DFT results

orthorhombic ordered WGe0.5Si1.5(010) surface (space group No. 65), film thickness 7.9 Å | PBEsol | E_surf: 2.4 J/m^2
tetragonal potassium tetrafluorogallate (space group No. 119) | PBEsol | volume: 16 Å³/atom [observed: KGaF4 (Pnma): volume = 14.56 Å³/atom (diffraction)]
trigonal ordered W0.5Mo0.5N(11-20) surface (space group No. 156), film thickness 7.3 Å | PBEsol (remark: doubtful: it includes the strain energy of another functional's geometry) | E_surf: 1.7 J/m^2
AgCuAl2 (space group R3m), (11-20) surface, 8.6 Å film | PBEsol | electronic DOS in a window of about ±0.2 eV centered on the Fermi energy: 0.376 states/eV per atom
monoclinic lanthanum lutetium oxide (space group No. 11) | PBE+D4 (remark: doubtful: it includes the strain energy of another functional's geometry) | heat of formation: -3.5 eV atom⁻¹
hexagonal CoCu (space group No. 187) | PBEsol (remark: without LO-TO splitting) | highest optical phonon frequency at Γ: 286 cm^-1
TaMoN2 (space group P-3m1), (10-10) surface, 7.5 Å film | PBE | electronic DOS in a window of about ±0.2 eV centered on the Fermi energy: 0.430 states/eV per atom
tetragonal ordered CdSe0.4Te0.6(100) surface (space group No. 119), film thickness 9.0 Å | PBEsol+D3 | E_vac − E_VBM: 5.4 eV
Rb2SiBrI5 (space group I4mm), (100) surface, 15.8 Å film | r²SCAN | E_surf: 0.1 J/m^2
In4GaSbAs4 (space group Imm2) | PBEsol | heat of formation: -0.2 eV atom⁻¹
tetragonal LiBGeO4(100) surface (space group No. 82), film thickness 6.8 Å | PBE | electron affinity (EA): 3.8 eV
tetragonal Bi2Pd (space group No. 139), neutral antisite Bi on the Pd sublattice (Bi_{Pd}), (001) biaxial strain ε = -1.2%, 27-atom cell, Bi-rich limit | PBE+D3(BJ) (remark: doubtful) | energy of formation: 1.7 eV
orthorhombic TiVSiGe (space group No. 25) | MS2 (remark: doubtful: it includes the strain energy of another functional's geometry) | heat of formation: -0.3 eV atom⁻¹
B1 tin monocarbide(001) surface, film thickness 9.5 Å | PBEsol | work function: 4.2 eV
monoclinic HfTiNbVO8 (space group No. 8) | PBEsol | total magnetic moment per atom: 0.2 μB/atom
open-framework elemental silicon (Si24) (space group No. 63), neutral single vacancy (V_{Si}) (site 3 of 3), 60-atom host supercell, chemical potentials taken from the elemental phases | r²SCAN (remark: doubtful: it includes the strain energy of another functional's geometry) | energy of formation: 3.6 eV
orthorhombic ordered Zr0.5Ti0.5Si2(010) surface (space group No. 38), film thickness 5.4 Å | PBE | E_surf: 2.0 J/m^2
ordered HfSe0.5S0.5Te, nanosheet | PBEsol (remark: doubtful: it includes the strain energy of another functional's geometry) | ΔE_mix vs. isostructural 2D HfSeTe and 2D HfSTe: -0.838 meV per atom
SnSiO4 (space group I-4), (100) surface, 13.1 Å film | PBEsol | E_vac − E_VBM: 8.1 eV
cobalt metal, (0001)-oriented film, approx. thickness 8 Å, Cu instead of the outermost Co | PBEsol | mean nearest-neighbor separation: 2.413 Å | thickness between the outermost atoms: 6.075 Å | separation between a replacement atom and the closest atom in the rest of the thin film: 2.521 Å
orthorhombic Ni4As3Bi (space group No. 44) | PBEsol | electronic DOS in a window of about ±0.2 eV centered on the Fermi energy: 0.426 states/eV per atom
Mg2PtSi (space group P63/mmc) | PBE (remark: doubtful: it includes the strain energy of another functional's geometry) | heat of formation: -0.5 eV atom⁻¹
TiTaO4 (space group P21/c) | HSE06 | total magnetic moment per atom: 0.2 μB/atom
trigonal ordered SnSe0.5S1.5 (space group No. 164) | r2SCAN+D3(BJ) (remark: doubtful) | directionally averaged hole effective mass (harmonic mean): 1.928 m_e
trigonal Si2CGe (space group No. 156), neutral F at an interstitial site (F_{i}), simulation box of 36 atoms | PBEsol | greatest distance moved by any host atom: 0.091 Å
cubic FeMn (space group No. 221) | SevenNet-0 (machine-learned potential) | volume: 11 Å³/atom
Ni3CuAl4 (space group Cmmm) | PBE | electronic DOS in a window of about ±0.4 eV centered on the Fermi energy: 0.317 states/eV per atom
hexagonal cadmium monosulfide(11-20) surface, film thickness 8.3 Å | PBEsol+D3(BJ) | electron affinity (EA): 4.0 eV [observed: CdS (P63mc): electron affinity = 4.8 eV (single crystal, photoemission)]
hexagonal NaNbO2 (space group No. 194) | PBE | a-axis lattice constant: 2.978 Å | length of lattice vector c: 11.68 Å | crystal density: 5.473 g cm⁻³ | mean nearest-neighbor separation: 2.210 Å | shortest interatomic distance: 2.160 Å [observed: a = 2.955, c = 11.647 Å (diffraction)]
trigonal Sc2AuGaTe5 (space group No. 156), neutral antisite Sc on the Au sublattice (Sc_{Au}), 36-atom host supercell, chemical potentials taken from the elemental phases | rev-vdW-DF2 | energy of formation: -3.1 eV
LiAg2 (space group P2/m), (001) surface, 20.2 Å film | PBE+D3 | E_surf: 1.3 J/m^2
CuPt-ordered In0.5Ga0.5P(11-20) surface (space group No. 160), film thickness 8.0 Å | LAK | electron affinity (EA): 3.9 eV